DFT results

SrZrO3 (Pnma), +3% biaxial strain in the (100) plane by DFT (PBEsol) => average volume per atom 14 Å³ per atom; vs lab value: unstrained SrZrO3 (Pnma): volume = 13.79 Å³/atom (diffraction)
Rb2K2AuBr2Cl (P2/m), +3.6% biaxial strain in the (001) plane by DFT (PBEsol) => average volume per atom 37 Å³ per atom
GeS2 (P3121) by HSE06 hybrid DFT => average volume per atom 23 Å³ per atom; vs lab value: GeS2 (I-42d): volume = 22.88 Å³/atom (diffraction)
monoclinic Cu₃AuZn (#15) by r2SCAN meta-GGA => average volume per atom 13 Å³ per atom
orthorhombic SrMn₂N₃ (#63), -0.75% biaxial strain in the (010) plane by MACE-MPA-0 (machine-learned potential) => average volume per atom 13 Å³ per atom
hexagonal Na₂AgCuTe₂ (#187) by HSE06 hybrid DFT => average volume per atom 26 Å³ per atom
monoclinic AuAsSe (#11) by DFT (PBEsol) => average volume per atom 20 Å³ per atom
cubic Ag₃TlZrS₄ (#215) by DFT (PBEsol) => average volume per atom 26 Å³ per atom
monoclinic Sn₂PtS₆ (#12), -0.5% biaxial strain in the (001) plane by r2SCAN+D3(BJ) => average volume per atom 21 Å³ per atom
trigonal Sc₃TiSn₂N₂ (#156), -1.6% biaxial strain in the (0001) plane by r2SCAN+D3(BJ)-ATM => average volume per atom 16 Å³ per atom
CaHgSn (P63/mmc) by DFT (PBEsol) => average volume per atom 26 Å³ per atom
rhombohedral BaGeF (#166) by r2SCAN meta-GGA => average volume per atom 24 Å³ per atom
trigonal Ga₃Al₃P₄Sb₂ (#156) by Hartree-Fock => average volume per atom 24 Å³ per atom
triclinic B₅P₂AsSb₂ (#1), P1 order with 56% unlike pairs by r2SCAN meta-GGA => average volume per atom 14 Å³ per atom
rhombohedral NaLaCu₂I₆ (#148) by r2SCAN meta-GGA => average volume per atom 39 Å³ per atom
rhombohedral Mg₃SnSe₂Te₂ (#160), +2.4% biaxial strain in the (11-20) plane by r2SCAN meta-GGA => average volume per atom 26 Å³ per atom
orthorhombic MoCo₅Pt₆ (#71), at 6 GPa by DFT (PBEsol) => average volume per atom 13 Å³ per atom
tetragonal CoZr₄N₅ (#87), no spin by r2SCAN meta-GGA => average volume per atom 12 Å³ per atom
alpha-PbO2-type SnO₂ (#60), -1.5% biaxial strain in the (100) plane by SOGGA => average volume per atom 12 Å³ per atom; vs lab value: unstrained SnO2 (P42/mnm): volume = 11.91 Å³/atom (diffraction)
rhombohedral Ba₂PtAl (#160) by rev-vdW-DF2 => average volume per atom 38 Å³ per atom
tetragonal RbCdCl₂Br (#123), +1% uniaxial strain along [001] by HSE06 hybrid DFT => average volume per atom 31 Å³ per atom
orthorhombic ordered InP₀.₂As₀.₈ (#44), +1.5% biaxial strain in the (100) plane by PET-OMat-S (machine-learned potential) => average volume per atom 30 Å³ per atom
LaPS (Pnma), +3% uniaxial strain along [100] by DFT (PBEsol) => average volume per atom 23 Å³ per atom
orthorhombic Mo₃Rh₄Ir (#35) by PET-OMat-S (machine-learned potential) => average volume per atom 15 Å³ per atom